Calculated properties

cubic perovskite SrNbO3 (+1.6% [111] uniaxial strain) was studied in GGA-PBE (remark: doubtful), where its density of states N(E) averaged over approximately E_F ± 0.2 eV equals 0.239 states/eV per atom.
BaTi3O6 (P4/mmm) (6 GPa) was studied in GGA-PBE, where its lattice constant a equals 3.924 Å, its cell parameter along the c axis equals 7.637 Å, its density equals 5.323 g cm⁻³, its average nearest-neighbor distance equals 2.067 Å, its d_min(Ba–first shell) equals 2.775 Å and its longest Ba bond length in the first coordination shell equals 2.893 Å.
Within PET-OMat-S (machine-learned potential), HfWAl (P-6m2) (remark: without LO-TO splitting) is found to have an ω_max(Γ) of 217 cm-1.
Within GGA-PBE, LaNi2Ge2 (I4/mmm) (fixed LaNi2P2 cell) is found to have a density of states N(E) averaged over approximately E_F ± 0.2 eV of 0.795 states/eV per atom, a Drude ħω_p (rms average over x, y and z) of 4.682 eV, a Drude plasma frequency for light polarized in the basal plane of 4.162 eV, an intraband plasma frequency ω_p (E ∥ c) of 5.579 eV, an orientation-averaged ρλ product of 10.62 10⁻¹⁶ Ω m² and a basal-plane ρλ of 11.88 10⁻¹⁶ Ω m².
Within revPBE, alpha-disodium disulfide (P-62m) (remark: doubtful: it includes the strain energy of another functional's geometry) is found to have a formation energy per atom of -0.80 eV atom⁻¹. When NaS (P-62m) is measured, the formation enthalpy is -94.9 kcal/mol for Na2S2 (298 K).
SrCaSn2O6 (P4/mmm) was studied in GGA-PBE, where its cell volume per atom equals 13.6 Å^3/atom.
Within GGA-PBEsol, TiFePd3Ni3 (P-4m2) is found to have a magnetization M of 0.63 μB/atom.
ReO3-type tungstia (+1.6% axial strain along [001] at fixed cross-section) was studied in GGA-PBEsol (remark: without LO-TO splitting), where its ω_max(Γ) equals 572 cm-1.
WMoSe6 (P4/mmm) (4 GPa) was studied in GGA-PBEsol, where its lattice constant a equals 4.815 Å, its cell parameter along the c axis equals 9.635 Å, its density equals 5.602 g cm⁻³, its average nearest-neighbor distance equals 2.407 Å and its ⟨d⟩ from the Se site to its 2 NNs equals 2.408 Å.
Within GGA-PBEsol, rhombohedral germanium(II) telluride (+2.4% axial strain along [0001] at fixed cross-section) is found to have a calculated E_g^dir of 0.643 eV.
CaZn2O3 (P3m1) was studied in SevenNet-0 (machine-learned potential), where its shear modulus (VRH average) equals 18.69 GPa, its VRH-averaged elastic modulus E equals 52.74 GPa, its elastic stiffness c11 equals 136.8 GPa, its elastic stiffness c12 equals 81.78 GPa, its elastic stiffness c13 equals 76.13 GPa and its elastic stiffness c33 equals 141.9 GPa.
Within AM05, 4H-GeC (P63mc) (started as P63mc) (remark: doubtful: it includes the strain energy of another functional's geometry) is found to have a total energy with respect to the R3m structure of -0.12 meV atom⁻¹.
Within r2SCAN meta-GGA, B1 strontium monosulfide is found to have a density of 3.593 g cm⁻³, an average nearest-neighbor distance of 3.024 Å, a lattice constant a of 6.048 Å and a ⟨d⟩ from the S site to its 6 NNs of 3.024 Å. As measured, it has a density of 3.643 g/cm³ and a = 6.02 Å (298 K).
Within BLYP, Pb6MgSe7 (R-3m) is found to have an electron effective mass m* of 0.22 m₀.
Within r2SCAN meta-GGA, sigma-Ta2Al (P42/mnm) (at 7.5 GPa) is found to have a density of states N(E) averaged over approximately E_F ± 0.4 eV of 0.553 states/eV per atom.
Al4SbAs3 (P-43m) was studied in PET-OMat-S (machine-learned potential) (remark: without LO-TO splitting), where its ω_max(Γ) equals 373 cm-1.
In3ClBr2 (P-6m2) was studied in DFT-LDA, where its cell volume per atom equals 30.8 Å^3/atom.
ZrSnS4 (P2/m) (+2% [001] uniaxial strain) was studied in DFT-LDA, where its E(ε) − E(0) equals 2.716 meV atom⁻¹ and its uniaxial stress (tension positive) equals 2.021 GPa.
Within r2SCAN meta-GGA, VW3MoC4N (Cm) (+2.25% uniaxial strain along [100]) is found to have a density of states N(E) averaged over approximately E_F ± 0.2 eV of 0.143 states/eV per atom, an E(ε) − E(0) of 12.08 meV atom⁻¹ and a uniaxial stress (tension positive) of 16.94 GPa.
WMo (Cmme) ((001) plane strained biaxially by +0.8%) was studied in GGA-PBEsol (remark: without LO-TO splitting), where its ω_max(Γ) equals 257 cm-1.
ZrSe2 (zirconium(IV) selenide) (P42/nmc) was studied in AM05, where its calculated band gap equals 0.38 eV. Measurements on ZrSe2 (P-3m1) find a band gap of 1.18 eV.
Within GGA-PBE, a sheet of GeBiGaTe4 (on the lattice of GeBiSbTe4) is found to have a density of states N(E) averaged over approximately E_F ± 0.2 eV of 0.306 states/eV per atom.
Within GGA-PBEsol, hexagonal Laves phase TaCr2 (10 GPa) is found to have a lattice constant a of 4.781 Å, a cell parameter along the c axis of 7.874 Å, a density of 12.14 g cm⁻³, an average nearest-neighbor distance of 2.505 Å, a d_min(Cr–first shell) of 2.344 Å and a longest Cr bond length in the first coordination shell of 2.437 Å. Experiment gives TaCr2 (C14, P63/mmc) at ambient pressure a density of 11.2 g/cm³. Experiment gives TaCr2 (MgZn2 type (C14), P63/mmc) at ambient pressure a = 4.932, c = 8.082 Å (quenched samples, X-ray diffraction).
VMoO5 (vanadyl molybdate) (I4mm) was studied in DFT-LDA (remark: doubtful: it includes the strain energy of another functional's geometry), where its formation energy per atom equals -2.29 eV atom⁻¹.